{"formula": "ZrSiC₂", "sg": "P6₃mc, #186", "case": "(0001) biaxial strain, ε = +3%", "xc": "DFT-PBEsol", "remark": "doubtful", "static permittivity": 19.2}
{"formula": "Zr₁₀AlGaPb₆", "sg": "P3̄1m, #162", "case": "using the Zr₁₀AlGaSn₆ cell parameters", "xc": "DFT-r2SCAN", "calculated band gap [eV]": 0.00}
{"formula": "Pb₂NbZrO₆", "sg": "Fm3̄m, #225", "xc": "DFT-r2SCAN", "density of states within about 0.2 eV of the Fermi level [states/eV per atom]": 0.393}
{"formula": "hcp Mg", "sg": "P6₃/mmc, #194", "xc": "rev-vdW-DF2", "resistivity times mean free path, ρλ (in the basal plane) [10⁻¹⁶ Ω m²]": 9.766, "resistivity times mean free path, ρλ (along c) [10⁻¹⁶ Ω m²]": 8.848}
{"formula": "WMoS2Te2", "case": "sheet", "xc": "DFT-r2SCAN", "hole mass (harmonic mean over directions) [m_e]": 0.512}
{"formula": "TaWN2", "sg": "P-6m2", "case": "on the lattice of TaNbN2", "xc": "DFT (LDA)", "density of states within about 0.2 eV of the Fermi level [states/eV per atom]": 0.450, "mean Fermi velocity [10⁵ m/s]": 5.198}
{"formula": "tetragonal Bi₂Pd", "case": "uniaxially strained by -3.6% along [110], zero transverse strain", "xc": "DFT (LDA)", "lowest optical phonon at the zone centre (negative if imaginary) [cm⁻¹]": 40.61}
{"formula": "Ga₂AlBN₄", "sg": "P3m1, #156", "xc": "GW (G0W0@PBE)", "calculated band gap [eV]": 4.43}
{"formula": "alpha-Ti", "sg": "P63/mmc", "xc": "DFT-r2SCAN", "volume [Å³/atom]": 17.3, "experiment": "volume = 17.66 Å³/atom (diffraction)"}
{"formula": "B1 HfN", "case": "(001) biaxial strain, ε = +0.75%", "xc": "DFT-PBE", "density of states within about 0.2 eV of the Fermi level [states/eV per atom]": 0.319, "mean Fermi velocity [10⁵ m/s]": 10.44, "energy relative to the unstrained cell [meV/atom]": 2.565, "mean in-plane stress, positive in tension [GPa]": 4.575}
{"formula": "Ti₈CN₃", "sg": "P2/m, #10", "case": "under 9 GPa pressure", "xc": "LAK", "density of states within about 0.4 eV of the Fermi level [states/eV per atom]": 0.446}
{"formula": "Hf₃Te₄", "sg": "R3̄m, #166", "case": "(0001) biaxial strain, ε = -1.5%", "xc": "PBE+D3(BJ)", "lattice constant a [Å]": 3.686, "lattice constant c [Å]": 46.85, "density [g/cm³]": 9.451, "mean distance to the nearest neighbour [Å]": 2.837, "shortest distance from Hf to its first shell of neighbours [Å]": 2.833, "longest distance from Hf to its first shell of neighbours [Å]": 3.167}
{"formula": "TaNbCo₄", "sg": "R3̄m, #166", "case": "FM", "xc": "BLYP", "remark": "doubtful: it includes the strain energy of another functional's geometry", "energy of formation [eV/atom]": -0.11}
{"formula": "WReS2Se2", "sg": "P3m1", "xc": "DFT (LDA)", "remark": "doubtful: it includes the strain energy of another functional's geometry", "energy of formation [eV/atom]": -0.61}
{"formula": "cubic CsSnI₃", "sg": "Pm3̄m, #221", "xc": "PBE+SOC", "volume [Å³/atom]": 50.2, "experiment": "CsSnI3 (Pnma): volume = 43.59 Å³/atom (300 K, diffraction)"}
{"formula": "Co₂NiCu₂", "sg": "Imm2, #44", "case": "(010) biaxial strain, ε = -0.5%", "xc": "DFT-PBEsol", "lattice constant a [Å]": 2.438, "lattice constant b [Å]": 3.612, "lattice constant c [Å]": 12.18, "density [g/cm³]": 9.405, "mean distance to the nearest neighbour [Å]": 2.418, "shortest distance from Cu to its first shell of neighbours [Å]": 2.420}